We ran HSE06 on F6FeIn (P-1, #2) (-1% uniaxial strain along [11-20]) and found that its lattice constant c is 5.611 Å, its density is 3.989 g/cm³, its mean distance to the nearest neighbour is 1.950 Å, its shortest distance from F to its first shell of neighbours is 1.931 Å and its longest distance from F to its first shell of neighbours is 2.076 Å. We ran HSE12s on PW2 (I4/mcm, #140) (remark: without LO-TO splitting) and found that its top optical phonon is 411 cm⁻¹. We ran MACE-MPA-0 (machine-learned potential) on monoclinic Cu2S3Si (Cc, #9) (+3.6% shear strain between [010] and [100]) and found that its lowest optical phonon at the zone centre (negative if imaginary) is 58.78 cm⁻¹. We ran r²SCAN on MgSe4W (P2/c, #13) and found that its mean distance from the W site to its 6 nearest neighbours is 2.514 Å. We ran HISS on Al6CoGa2 (P-62m, #189) and found that its density of states within about 0.2 eV of the Fermi level is 0.196 states/eV per atom. When IrCo3Al4 (P4/mmm) is calculated with r²SCAN (remark: without LO-TO splitting), the top optical phonon is 439 cm⁻¹. When CoNi (R-3m, #166) is calculated with PBEsol, the density of states within about 0.2 eV of the Fermi level is 1.075 states/eV per atom, the mean Fermi velocity is 3.468 10⁵ m/s, the spin polarisation near the Fermi level is -70.77 % and the largest spin moment on one atom is 1.668 μB. As measured, CoNi (alloy, Fm-3m) has an ordered moment of 1.8 μB (for Co, neutron diffuse scattering). We ran LAK on L12 Pt3Ti and found that its energy of formation is -0.88 eV per atom.